Crystal; Space group; Case; Method; Result; expt.
Cs2Fe(SO4)F2; P21/m; -; r²SCAN+U; "crystal density 4.10 g cm⁻³; energy relative to the most stable decomposition products 4 meV/atom"; -
ScNi4Al; P4/mmm; -; r²SCAN; computed E_g 0.0 eV; -
ZrOSe; Pnma; -; GGA-PBE; magnetization M 0.0 μB per atom; -
V2YB6; P6/mmm; -; GGA-PBE; magnetization M 0.0 μB per atom; -
ZrP2; Pnma; -; GGA-PBE; V/N 17 A^3/atom; volume = 16.69 Å³/atom (diffraction)
SrMn2P2; I4/mmm; transition: Néel; r²SCAN fit to orders; "Weiss constant from a fit to ordered spin states -2151 K; spin-wave bandwidth from exchange constants fitted to magnetic orderings 241 meV; spin-wave velocity (total-energy mapping) 63.0 km/s"; -
PtLaSb; P6_3mc; -; r²SCAN+rVV10; V/N 26 A^3/atom; -
VTaBa3O8; P-3; -; HSE; computed E_g^dir 5.22 eV; -